Computed values

Formula	Space group	System	Method	Remark	Result	lab value
SrCaAg2AsP	No. 164	superlattice, 2/2 stacking	AM05	-	computed Eg 0.00 eV	-
VMoMnGe	No. 216	-	GGA-PBEsol	not the ground state	formation energy -0.11 eV per atom	-
SrAsH	No. 160	-	MACE-MPA-0 (machine-learned potential)	-	volume per atom 22.6 Å³/atom	-
CrFePt2	Pmm2	-	WC	not the ground state	average DOS within approximately ±0.4 eV of the Fermi level 1.170 states/eV per atom; spin polarisation in the vicinity of the Fermi level 0.43 %; largest on-site spin moment 3.114 μ_B	-
Ti2TaMoCu2	No. 11	superlattice, 2/2 stacking	MS0	-	average DOS within approximately ±0.4 eV of the Fermi level 0.701 states/eV per atom	-
Na2TiCrSe4	No. 10	-	PBEsol+SOC	-	net spin moment 0.50 Bohr magnetons per atom	-
A15 V3Pd	-	-	PET-OMAD-S (machine-learned potential)	-	formation energy -0.17 eV per atom	-
ZrTaV2GeSi	No. 99	superlattice, 1/1 stacking	GGA-PBEsol	-	computed Eg 0.00 eV	-
RbKAgP	No. 40	-	r²SCAN	-	formation energy -0.42 eV per atom	-
In2SeS	No. 123	superlattice, 3/3 stacking	r²SCAN	-	formation energy -0.54 eV per atom	-
Mo2Ni3Pt3	No. 166	superlattice, 1/1 stacking	r²SCAN	-	computed Eg 0.00 eV	-
AcHFI	R3m	-	rVV10	-	bulk modulus 45 GPa	-
Cs2AgF5	P4/mmm	-	GGA-PBEsol	-	computed Eg 0.00 eV	-
NbVCr4	No. 216	superlattice, 1/1 stacking	revTPSS	-	reflectance R at λ = 589 nm 67.77 %; index of refraction n for 589 nm light 4.750; extinction coefficient at 589 nm 5.089; index of refraction n for 193 nm light 0.863; extinction coefficient at 193 nm 2.750	-
bismuth niobate	No. 36	-	r²SCAN	-	strong-absorption onset (α = 10 μm⁻¹) 3.639 eV; reflectance R at λ = 589 nm 19.74 %; index of refraction n for 589 nm light 2.599; extinction coefficient at 589 nm 0.000; index of refraction n for 193 nm light 1.951; extinction coefficient at 193 nm 1.696	-
Ag2CuNiIn4	No. 187	superlattice, 1/1 stacking	r²SCAN	-	formation energy 0.08 eV per atom	-
KAu2P	No. 122	-	r²SCAN	-	formation energy -0.43 eV per atom	-
HZO	No. 4	superlattice, 4/4 stacking	HSE06+BSE	-	binding energy of the lowest Q = 0 exciton 0.537 eV; index of refraction n at a wavelength of 589 nm accounting for electron-hole attraction 2.255	-
AgGa3P2Se2	No. 115	-	r²SCAN	-	reciprocal of the direction-averaged inverse hole effective mass 0.301 mₑ	-
Sc2Ru	P4/mmm	-	PET-OMAD-S (machine-learned potential)	-	elastic stiffness coefficient c44 35.62 GPa; maximum zone-centre phonon frequency ω_max of the modelled cell 297.7 1/cm; ν (Hill average) 0.299; longitudinal sound velocity vl (polycrystalline) 4.812 km s⁻¹; polycrystalline shear wave velocity 2.577 km s⁻¹; Debye characteristic temperature from elastic data 322.6 K	-
Cr6CoRh	No. 115	superlattice, 2/2 stacking	GGA-PBEsol	-	average DOS within approximately ±0.4 eV of the Fermi level 1.369 states/eV per atom; spin polarisation in the vicinity of the Fermi level -2.63 %; largest on-site spin moment 0.667 μ_B	-
Ni3GaTe2	-	sheet, two layers, turned 180°, Te over Ni	HISS	-	average DOS within approximately ±0.2 eV of the Fermi level 0.373 states/eV per atom	-
HfTiTe3	P21/m	-	SevenNet-l3i5 (machine-learned potential)	-	formation energy -0.78 eV per atom	-
YPt2Pb	P63/mmc	-	GGA-PBEsol	-	volume per atom 20.5 Å³/atom	-
Sr2Pt4SnGeSi2	No. 115	superlattice, 1/1 stacking	PET-MAD-S 1.6 (machine-learned potential)	-	Debye characteristic temperature from elastic data 226.2 K	-
PbZnSbF	No. 129	-	vdW-DF-C09	-	average DOS within approximately ±0.4 eV of the Fermi level 0.162 states/eV per atom	-
ZrTaV4	F-43m	1 + 1 superlattice	vdW-DF2	-	volume per atom 16.7 Å³/atom	-
LaYNi2Au	No. 38	superlattice, 3/3 stacking	GGA-PBEsol	-	formation energy -0.56 eV per atom	-
La2Lu2SiGeO	No. 107	superlattice, 1/1 stacking	SevenNet-l3i5 (machine-learned potential)	-	volume per atom 23.2 Å³/atom	-
HfZrTi2Ge8	No. 25	superlattice, 2/2 stacking	r²SCAN	doubtful: the k-mesh, or the interpolation on it, may be too coarse	average DOS within approximately ±0.4 eV of the Fermi level 0.314 states/eV per atom	-
L10 VIr	No. 123	-	GGA-PBEsol	-	volume per atom 13.5 Å³/atom	volume 13.79 Å³/atom (diffraction)
Sc4CoZnAlGa	No. 160	superlattice, 1/1 stacking	GGA-PBEsol	-	net spin moment 0.07 Bohr magnetons per atom	-